Simulation summary

Cd6Se3TeS2 in P31m by Stillinger-Weber (force field) → V/N 27.6 Å3/atom
AlVTi2C2 in P3m1 by HSE03 → calculated band gap 0.00 eV
Pd2Ca3 in Immm, keeping the Ca3Ag2 lattice by DFT (r2SCAN) → electronic density of states near the Fermi level (within about 0.2 eV) 0.523 states/eV per atom, direction-averaged Drude plasma frequency 4.072 eV, bulk resistivity × MFP, directional mean 18.48 10⁻¹⁶ Ω m²
W2Zr3 in I4/mmm by DFT-PBEsol (remark: without LO-TO splitting) → highest-frequency Γ mode without LO–TO splitting 211 1/cm
Zr2Sc8CdMg in I4/mmm, (110) biaxial strain, ε = +1.6% by PET-OMat-S (machine-learned potential) → elastic strain energy 3.600 meV per atom, mean in-plane stress (negative in compression) 1.510 GPa
Al4Ga3Ca in P4/mmm by DFT (r2SCAN) → electronic density of states near the Fermi level (within about 0.2 eV) 0.247 states/eV per atom
orthorhombic lanthanum scandate, ε_[010] = +2.4%, uniaxial by DD-RSH-CAM → calculated Eg^dir 7.324 eV [experiment: unstrained LaScO3 (Pnma): band gap = 6.0 eV (onset of optical conductivity)]
ZnYAlCa in P4mm by DFT (LDA) → electronic density of states near the Fermi level (within about 0.2 eV) 0.612 states/eV per atom, Fermi-surface average of vF 3.572 10⁵ m/s
lithium zinc arsenide (LiZnAs) in F-43m, keeping the LiZnP lattice by DFT (LDA) → compression modulus 103 GPa
Na2BaSrBi2 in P-4m2 by DFT (r2SCAN) (remark: without LO-TO splitting) → highest-frequency Γ mode without LO–TO splitting 155 1/cm
Bi2GaInMg4N8 in Pm by r²SCAN+D3(BJ)-ATM (remark: doubtful: it includes the strain energy of another functional's geometry) → E_form -0.29 eV atom⁻¹
Cr3Si-type PtNb3 by MS2 → V/N 17.0 Å3/atom [experiment: volume = 16.96 Å³/atom (diffraction)]
Sc3As2S in P-3m1, (0001) biaxial strain, ε = +2.4% by MS0 → V/N 20.4 Å3/atom
ZnCuY in C2/m by vdW-DF2 → E_form -0.38 eV atom⁻¹
Sr2AlBiO6 in I4/m by SCAN0 → V/N 12.2 Å3/atom
scandium tantalate (ScTaO4) in C2/m by r²SCAN+D3(BJ)-ATM → static εr 16.3